{"compound": "orthorhombic AsNb₈P₇", "space_group": "Cmm2, No. 35", "method": "r2SCAN meta-GGA", "maximum distance from P to its first-shell neighbors [Å]": 2.567}
{"compound": "monoclinic BiSc₃Se₄Te₂", "space_group": "Cm, No. 8", "method": "rVV10", "harmonic mean of the directional hole effective masses [m_e]": 0.599, "Voigt–Reuss–Hill shear modulus [GPa]": 19.52, "polycrystalline Young's modulus (Hill) [GPa]": 49.24, "polycrystalline Poisson's ratio ν (Hill average)": 0.262}
{"compound": "cubic GaHfNiPt", "space_group": "F4̄3m, No. 216", "method": "r2SCAN meta-GGA", "computed band gap [eV]": 0.0}
{"compound": "orthorhombic Mo₅Nb", "space_group": "Cmmm, No. 65", "method": "PET-OMAD-S (machine-learned potential)", "bulk modulus [GPa]": 242}
{"compound": "orthorhombic H₂IK", "space_group": "Pmmn, No. 59", "method": "HISS", "computed band gap [eV]": 5.6}
{"compound": "monoclinic Cu₂GeSSeTe", "space_group": "P2₁, No. 4", "method": "DFT (PBEsol)", "cell volume per atom [Å3/atom]": 22}
{"compound": "tetragonal Cd₂GeS₄", "space_group": "I4̄2m, No. 121", "method": "MACE-MPA-0 (machine-learned potential)", "lowest zone-centre optic mode frequency (negative when imaginary) [cm^-1]": 51.38}
{"compound": "RuAu3", "space_group": "Pm-3m", "system": "on the lattice of RuPt3", "method": "DFT-LDA", "remark": "without LO-TO splitting", "highest phonon wavenumber at q = 0 (without LO–TO splitting) [cm^-1]": 231}
{"compound": "LuTeH", "space_group": "P-6m2", "method": "DFT-LDA", "ΔH_f [eV per atom]": -1.2}
{"compound": "Zr2AgGa", "space_group": "P4/mmm", "method": "WC", "cell volume per atom [Å3/atom]": 19}
{"compound": "monoclinic AgHg₂InSeTe₃", "space_group": "Cm, No. 8", "method": "LAK", "remark": "doubtful: it includes the strain energy of another functional's geometry", "ΔH_f [eV per atom]": -0.2}
{"compound": "monoclinic BeCd₄Te₆Zn", "space_group": "Cm, No. 8", "method": "DFT (PBEsol)", "remark": "doubtful", "ε_s": 11}
{"compound": "Pd4Se3S5", "space_group": "P3m1", "method": "rVV10", "ΔH_f [eV per atom]": -0.3}
{"compound": "trigonal Cd₂MgO₈Zn₅", "space_group": "P3m1, No. 156", "method": "mBJ", "electron effective mass [m_e]": 0.40}
{"compound": "monoclinic Pb₃S₅SeSn₃", "space_group": "Cm, No. 8", "system": "(100) in-plane biaxial strain of -0.75%", "method": "MACE-MPA-0 (machine-learned potential)", "E(ε) − E(0) [meV atom⁻¹]": 0.364, "direction-averaged in-plane stress σ_ip (positive for tension) [GPa]": -0.283}
{"compound": "tetragonal AuPdZr₄", "space_group": "I422, No. 97", "method": "r2SCAN meta-GGA", "ρ [g/cm3]": 8.961, "mean distance to the closest neighbouring atom [Å]": 2.832, "cell parameter a [Å]": 6.752, "lattice parameter c [Å]": 5.433, "average of the 10 shortest interatomic distances from the Au site [Å]": 2.855}
{"compound": "wurtzite zinc monoxide", "method": "r2SCAN meta-GGA", "cell parameter a [Å]": 3.235, "lattice parameter c [Å]": 5.212, "ρ [g/cm3]": 5.721, "mean distance to the closest neighbouring atom [Å]": 1.970, "shortest Zn–X distance (X in the first shell) [Å]": 1.970, "maximum distance from Zn to its first-shell neighbors [Å]": 1.978, "experimental value": "a = 3.25, c = 5.206 Å, density 5.7 g/cm³ (hexagonal, 293 K)"}
{"compound": "cubic TaTiW₂", "space_group": "F4̄3m, No. 216", "method": "HSE06 hybrid DFT", "remark": "doubtful: it includes the strain energy of another functional's geometry", "ΔH_f [eV per atom]": 0.0}
{"compound": "rhombohedral Al₂GaInO₆", "space_group": "R3̄, No. 148", "system": "+0.5% [0001] uniaxial strain", "method": "DFT (PBEsol)", "remark": "without LO-TO splitting", "highest phonon wavenumber at q = 0 (without LO–TO splitting) [cm^-1]": 683}
{"compound": "rhombohedral Al₃As₇Ga₂In₂", "space_group": "R3m, No. 160", "method": "r2SCAN meta-GGA", "remark": "without LO-TO splitting", "highest phonon wavenumber at q = 0 (without LO–TO splitting) [cm^-1]": 382}
{"compound": "orthorhombic BaGe₄Ir₄Sr", "space_group": "Cmmm, No. 65", "method": "LDA+U", "density of states within about 0.2 eV of the Fermi energy [states/eV per atom]": 0.283}
{"compound": "monoclinic FMgO₂Sb", "space_group": "P2₁/m, No. 11", "method": "HSE06+BSE", "real part of the complex refractive index at 589 nm with excitonic effects": 2.204}
{"compound": "hexagonal GeSi₃", "space_group": "P6̄m2, No. 187", "system": "(0001) in-plane biaxial strain of -2%", "method": "PBEsol on HSE06 bands with spin–orbit coupling", "remark": "doubtful", "μ_h (300 K, directional average) [cm2/V·s]": 3733, "average hole mobility in the strained plane at 300 K [cm2/V·s]": 4874}
{"compound": "cubic Bi₁₂O₂₀Sn", "space_group": "I23, No. 197", "method": "HSE06 hybrid DFT", "C44 [GPa]": 23.32, "polycrystalline Poisson's ratio ν (Hill average)": 0.266, "polycrystalline longitudinal elastic wave velocity v_l [km s⁻¹]": 3.295, "shear sound speed (polycrystalline) [km s⁻¹]": 1.862, "Θ_D (elastic) [K]": 242.2}
{"compound": "trigonal Hg₂S₅Se₃Zn₆", "space_group": "P3m1, No. 156", "method": "HSE06 hybrid DFT", "computed band gap [eV]": 0.9}
{"compound": "tetragonal AgCuZn₄", "space_group": "P4/mmm, No. 123", "method": "MACE-MPA-0 (machine-learned potential)", "remark": "doubtful: the cell is unstable against strain in DFT", "C11 [GPa]": 46.78, "C12 [GPa]": 73.55, "C13 [GPa]": 61.54, "C33 [GPa]": 86.26, "C44 [GPa]": 31.44}
{"compound": "monoclinic BiF₄S₄Sb₃", "space_group": "Pm, No. 6", "method": "rVV10", "ω_max(Γ) of the simulation cell [cm^-1]": 324.8}
{"compound": "cubic YZn₃", "space_group": "Pm3̄m, No. 221", "method": "r2SCAN meta-GGA", "ΔH_f [eV per atom]": -0.2, "experimental value": "YZn3 (Pnma): formation enthalpy -158.2 kJ/mol (powder, 298 K, zinc vapour pressure by dew point)"}
{"compound": "La6InAgZn4", "space_group": "I4/mmm", "system": "on the lattice of Y6InAgZn4", "method": "DFT-LDA", "density of states within about 0.4 eV of the Fermi energy [states/eV per atom]": 0.823}
{"compound": "SrCa2MgO4", "space_group": "Cmmm", "method": "DFT (PBEsol)", "remark": "doubtful: the cell and its end members may not have kept one structure", "mixing enthalpy with respect to Cmmm Ca₃MgO₄ and Cmmm Sr₃MgO₄ [meV atom⁻¹]": -4.187}
{"compound": "A15 Ti3Hg", "space_group": "Pm-3n", "method": "SevenNet-0 (machine-learned potential)", "lowest zone-centre optic mode frequency (negative when imaginary) [cm^-1]": 66.52}
{"compound": "2H-stannic sulfide", "space_group": "P3̄m1, No. 164", "system": "+0.8% [112̄0] uniaxial strain", "method": "r2SCAN+D3(BJ)", "computed minimum direct band gap [eV]": 2.231, "experimental value": "unstrained SnS2 (CdI2 type (C6), P-3m1): smallest direct gap 2.88 eV (direct transition, optical absorption)"}